Simulation summary

compound, symmetry, case, theory, remark, result, experiment
intermetallic Sr2PtAuIn12, #139, -, r2SCAN+SOC, -, formation enthalpy -0.42 eV atom⁻¹, -
NbW2B6, R-3m, -, DFT-PBEsol, -, formation enthalpy -0.38 eV atom⁻¹, -
Sc2GeSe4, P1, P1 order with 50% unlike pairs, hybrid DFT (HSE06), -, formation enthalpy -1.41 eV atom⁻¹, -
Mo2SSe3, Pm, -, r2SCAN+rVV10, -, mean atomic volume 20.6 Å3/atom, -
C6H8N10O10, #2, -, HSE06+D3, -, mean atomic volume 10.1 Å3/atom, "volume = 10.11 Å³/atom (173 K, diffraction)"
potassium indium bismuth iodide (K2InBiI6), #146, -, hybrid DFT (HSE06), -, mean atomic volume 48.2 Å3/atom, -
titanium palladium silicide (TiPdSi2), #47, -, PET-OMat-S (machine-learned potential), -, bulk modulus K 142 GPa, -
AsB2Sb, #39, -, DFT (r2SCAN), -, volumetric mass density 5.725 g/cm³; mean nearest-neighbour distance 2.121 angstrom; lattice parameter along the a axis 7.119 angstrom; unit-cell parameter b 7.107 angstrom; length of lattice vector c 10.01 angstrom; average distance from the B site to its 4 nearest neighbors 2.178 angstrom, -
Ta3Mo4, I4/mmm, -, hybrid DFT (HSE06), -, calculated band gap 0.00 eV, -
Sr2LuFeO6, Fm-3m, +2% biaxial strain in the (001) plane, DFT (r2SCAN), not the ground state, mean atomic volume 13.1 Å3/atom, -
B2CaSe6Sr2, #12, at the lattice parameters of Ba2CaB2Se6, r2SCAN0, -, calculated min. direct gap 3.419 eV, -
Ga10NbNi2TaTi2, #139, -, DFT-PBEsol, -, single-crystal elastic constant C33 172.2 GPa; single-crystal elastic constant C44 65.52 GPa; Voigt-Reuss-Hill Poisson ratio ν_VRH 0.299; longitudinal wave speed cL in a polycrystal 4.918 km s⁻¹; polycrystalline transverse sound velocity 2.634 km s⁻¹; θD from the mean sound velocity 355.4 K, -
intermetallic Nb3Au, #129, -, HSE12, -, DOS within ~0.2 eV of EF 0.627 states/eV per atom, -
Li4SnS4, I-42m, -, PET-OMAD-S (machine-learned potential), -, single-crystal elastic constant C44 11.35 GPa; Voigt-Reuss-Hill Poisson ratio ν_VRH 0.270; longitudinal wave speed cL in a polycrystal 3.877 km s⁻¹; polycrystalline transverse sound velocity 2.176 km s⁻¹; θD from the mean sound velocity 261.5 K, -
LaIrH6, R-3m, -, TM, -, formation enthalpy -0.53 eV atom⁻¹, -
cesium sodium ytterbium chloride (Cs2NaYbCl6), #225, ε_biax = +1.2% in the (001) plane, DFT (r2SCAN), 4f levels left out, E_strained − E_unstrained 0.971 meV/atom; average in-plane stress (tensile positive) 0.564 GPa, -